Computed values

Task: estimate the r2SCAN result for cubic NaLiAgP [F-43m, no. 216].
Answer: volume 16.2 Å³/atom

Task: estimate the MACE-MPA-0 (machine-learned potential) result for IrCu2Ga [P4/mmm].
Answer: volume 13.2 Å³/atom

Q: What does rVV10 give for trigonal ordered TiSSe0.5Te0.5 [P3m1, no. 156]?
A: The volume is 22.2 Å³/atom.

Task: estimate the r2SCAN result for rhombohedral ordered Zn0.25Cd0.75Te0.75Se0.25 [R3m, no. 160].
Answer: volume 31.8 Å³/atom

Q: What does r²SCAN-L give for tetragonal SrAg2GaGe [I4mm, no. 107]?
A: The volume is 21.9 Å³/atom.

Q: What does HSEsol give for MgCdZnO3 [R3m]?
A: The volume is 12.9 Å³/atom.

Task: estimate the PET-OMat-S (machine-learned potential) result for trigonal Cd4Hg2SSe5 [P3m1, no. 156].
Answer: volume 29.6 Å³/atom

Q: What does r2SCAN give for Cs2Na3LiF6 [C2]?
A: The volume is 16.3 Å³/atom.

Task: estimate the r²SCAN+rVV10 result for rhombohedral CaCd2Zn2Te5 [R3m, no. 160] (+0.75% uniaxial deformation along [0001]).
Answer: volume 33.5 Å³/atom

Task: estimate the r2SCAN result for B2 cesium iodide (0.5 GPa).
Answer: volume 47.3 Å³/atom
In experiments on CsI (Pm-3m) at ambient pressure, the volume is 47.62 Å³/atom (diffraction).

Q: What does HISS give for Mg4MnSe2Te3 [Imm2] (remark: not the ground state)?
A: The volume is 30.3 Å³/atom.

Task: estimate the r²SCAN+D3(BJ)-ATM result for Sr2TaNbF14 [Pm].
Answer: volume 13.0 Å³/atom

Q: What does PET-OMat-S (machine-learned potential) give for tetragonal CuGa3Sb2Se2 [P-4m2, no. 115]?
A: The volume is 26.2 Å³/atom.

Task: estimate the LDA result for Al2BPAs2 [P3m1] (+1% biaxial strain in the (0001) plane).
Answer: volume 19.0 Å³/atom

Task: estimate the WC result for tetragonal AuAg2Zn [I-4m2, no. 119].
Answer: volume 16.0 Å³/atom

Q: What does HSE06 give for trigonal Ca3Se2Te [P-3m1, no. 164]?
A: The volume is 28.2 Å³/atom.

Task: estimate the HSE06 result for monoclinic SnSi6C [Pm, no. 6] (-0.75% biaxial strain parallel to (100)).
Answer: volume 18.2 Å³/atom

Task: estimate the PET-MAD-S 1.6 (machine-learned potential) result for cubic Cs2PtH6 [Fm-3m, no. 225].
Answer: volume 20.4 Å³/atom

Task: estimate the LDA result for CdI2-type CaI2 [P-3m1].
Answer: volume 37.4 Å³/atom

Task: estimate the r2SCAN result for tetragonal ordered PbGe0.2Sn0.8 [I-4m2, no. 119] (4 GPa).
Answer: volume 34.1 Å³/atom

Task: estimate the r2SCAN result for Cu2ZrTe3 [C2/m] (at 8 GPa).
Answer: volume 22.3 Å³/atom

Task: estimate the GFN1-xTB (tight binding) result for triclinic ordered Al0.25Ga0.75P0.25As0.5Sb0.25 [P1, no. 1].
Answer: volume 24.1 Å³/atom

Q: What does MACE-MPA-0 (machine-learned potential) give for orthorhombic Cu3AsS4 (+0.5% biaxial strain parallel to (100))?
A: The volume is 18.7 Å³/atom.
Experimentally, unstrained Cu3AsS4 (Pmn21) has a volume of 18.27 Å³/atom (diffraction).

Q: What does PET-OMAD-S (machine-learned potential) give for orthorhombic ordered AlAs0.5Sb0.5 [Pmn2_1, no. 31] (6 GPa)?
A: The volume is 23.7 Å³/atom.